First-principles data

As3 In5 P2 (R3m)
functional: rev-vdW-DF2
calculated band gap: 0.00 eV
measured: As3 In5 P2 (alloy, F-43m): band gap 0.79 eV (film, 77 K, photoluminescence)

Ta3As5 (Pmmm), at 8 GPa
functional: GGA-PBEsol
density of states within about 0.2 eV of the Fermi level: 0.528 states/eV per atom

D022 NbPd3 (I4/mmm)
functional: r²SCAN
volume: 15.4 Å³ per atom
measured: volume 15.01 Å³/atom (diffraction)

CuAu-ordered InGaSb2
functional: GGA-PBE
volume: 33.2 Å³ per atom